ruthenium (P6_3/mmc, No. 194), (40-41) surface, non-reconstructed, misoriented from (10-10), terraces capped by a narrowly spaced plane pair, energetically preferred edge termination at the PBEsol level, its lowest-coordination site being Ru with 8 nearest neighbors
functional: PBEsol
remark: not checked against measurements
workfunction: 4.92 eV
expt.: Ru (hcp, P63/mmc): work function 4.7 eV

NiSi (Pnma), (101) surface, outer planes as cut: Ni/Ni/Ni/Ni at depths of 0.0/0.1/1.4/1.5 Å, axes: 5.2 × 3.4 × 5.6 Å
functional: optB88-vdW//rev-vdW-DF2
remark: not checked against measurements
workfunction: 4.34 eV
expt.: NiSi (Pnma): work function 4.82 eV

rhodium (Fm-3m, No. 225), (354) surface, vicinal to (111), no surface reconstruction
functional: LDA on rescaled PBEsol geometries
remark: not checked against measurements
workfunction: 5.27 eV
expt.: Rh (fcc, Fm-3m): work function 4.75 eV (polycrystal)

cobalt disilicide (Fm-3m, No. 225), (100) surface, outer planes as cut: Co/Si2/Co/Si2 at depths of 0.0/1.3/2.7/4.0 Å
functional: rev-vdW-DF2
remark: not checked against measurements
workfunction: 4.25 eV
expt.: CoSi2 (Fm-3m): work function 4.55 eV (polycrystal)

Al3Sc (Pm-3m), (111) surface
functional: r²SCAN+rVV10//rev-vdW-DF2
remark: not checked against measurements
workfunction: 4.42 eV

NbSi2 (P6422), (11-21) surface, outer planes as cut: NbSi/Si/NbSi2/NbSi at depths of 0.0/0.1/0.4/0.8 Å
functional: optB88-vdW//rev-vdW-DF2
remark: not checked against measurements
workfunction: 4.54 eV
expt.: NbSi2 (P6222): work function 4.34 eV

Mo(110) with 25% of its top-layer atoms replaced by Cu
functional: r²SCAN+rVV10
remark: the added element's arrangement is assumed
workfunction: 4.51 eV

titanium nitride (Fm-3m, No. 225), (332) surface, unreconstructed, vicinal to N-terminated (111), most stable step-edge termination (PBEsol, mid-range chemical potentials), lowest-coordinated atom 3-fold N, deficit of 0.67 N atoms per period relative to bulk plus terraces
functional: RPBE on rescaled PBEsol geometries
remark: not checked against measurements
workfunction: 5.40 eV
expt.: TiN (Fm-3m): work function 4.7 eV

Cu(111) under 3% of biaxial tension
functional: RPBE
workfunction: 4.47 eV

Co(0001) under 3% of biaxial tension
functional: r²SCAN+rVV10
workfunction: 4.91 eV

Ni2Si (Pnma), (111) surface, outer planes as cut: Ni/Ni/Ni/Ni at depths of 0.0/0.2/0.3/0.5 Å, axes: 5.0 × 3.7 × 7.0 Å
functional: optB88-vdW//rev-vdW-DF2
remark: not checked against measurements
workfunction: 5.01 eV
expt.: Ni2Si (Pnma): work function 4.9 eV

WAl5 (P6322), (10-11) surface, outer planes as cut: Al/Al/Al/Al at depths of 0.0/0.3/0.6/1.0 Å, number 2 by rising energy of 3 such terminations, which differ deeper down
functional: optB88-vdW//rev-vdW-DF2
remark: not checked against measurements
workfunction: 4.35 eV

rhodium silicide (Pnma, No. 62), (110) surface, outer planes as cut: Si/Rh2/Si/Si at depths of 0.0/0.5/1.0/1.4 Å, axes: 5.6 × 3.1 × 6.4 Å
functional: RPBE//rev-vdW-DF2
remark: not checked against measurements
workfunction: 4.49 eV

palladium silicide (P-62m, No. 189), (10-10) surface, outer planes as cut: Pd/Si/Pd/Pd at depths of 0.0/0.4/0.7/1.9 Å
functional: RPBE//rev-vdW-DF2
remark: not checked against measurements
workfunction: 4.45 eV
expt.: Pd2Si (P-62m): work function 5.1 eV

nickel disilicide, (132) surface, fluorite-type, no reconstruction, stepped surface with (111) terraces ending in a full Si-Ni-Si layer, edge termination ranked second in stability by PBEsol at the midpoint of the chemical potential range, minimum coordination number 5 (on Si), 1 extra Si atom per period with respect to the crystal and its terraces
functional: PBEsol
remark: not checked against measurements
workfunction: 4.76 eV

Rh2 Si1 (Pnma, No. 62), (111) surface, outer planes as cut: Si/Rh/Rh/Si at depths of 0.0/0.1/0.3/0.4 Å, axes: 5.5 × 3.9 × 7.4 Å
functional: optB88-vdW//rev-vdW-DF2
remark: not checked against measurements
workfunction: 4.89 eV

tungsten disilicide (I4/mmm, No. 139), (001) surface, outer planes as cut: Si/W/Si/Si at depths of 0.0/1.3/2.6/3.9 Å, axes: 3.2 × 3.2 × 7.9 Å
functional: r²SCAN+rVV10//rev-vdW-DF2
remark: not checked against measurements
workfunction: 4.68 eV
expt.: WSi2 (I4/mmm): work function 4.7 eV (approximate mid-value of reported values)

Ta(110) covered with two pseudomorphic monolayers of Nb
functional: r²SCAN+rVV10
remark: the added element's arrangement is assumed
workfunction: 4.66 eV

titanium carbide (Fm-3m, No. 225), (110) surface, 15.3 Å slab model cleaved across an interlayer gap of 1.53 Å, relaxed with (1×1) periodicity, each face ending in Ti and C atoms
functional: r2SCAN
workfunction: 3.95 eV
expt.: work function 3.7 eV ((110) face)

IrSi (Pnma), (102) surface, outer planes as cut: Si/Ir/Ir/Si at depths of 0.0/0.6/1.1/1.7 Å, axes: 5.6 × 3.3 × 6.3 Å
functional: optB88-vdW//rev-vdW-DF2
remark: not checked against measurements
workfunction: 5.13 eV
expt.: IrSi (Pnma): work function 5.08 eV (photoemission in UHV)

ruthenium aluminide (Pm-3m, No. 221), (100) surface, outer planes as cut: Ru/Al/Ru/Al at depths of 0.0/1.5/3.0/4.5 Å
functional: RPBE//rev-vdW-DF2
remark: not checked against measurements
workfunction: 4.08 eV

W(110) with Au in a quarter of its top layer
functional: PBEsol
remark: the added element's arrangement is assumed
workfunction: 5.01 eV

VSi2 (P6222), (10-12) surface, outer planes as cut: V/VSi/Si/Si2 at depths of 0.0/0.4/0.8/1.2 Å
functional: RPBE//rev-vdW-DF2
remark: not checked against measurements
workfunction: 3.93 eV
expt.: VSi2 (P6222): work function 3.2 eV (298 K)

diplatinum silicide (I4/mmm, No. 139), (101) surface, outer planes as cut: Pt/Si/Pt/Pt at depths of 0.0/0.8/1.7/3.3 Å, axes: 4.0 × 4.0 × 6.0 Å
functional: optB88-vdW//rev-vdW-DF2
remark: not checked against measurements
workfunction: 5.23 eV
expt.: Pt2Si (I4/mmm): work function 5.6 eV (approximate mid-value of reported values)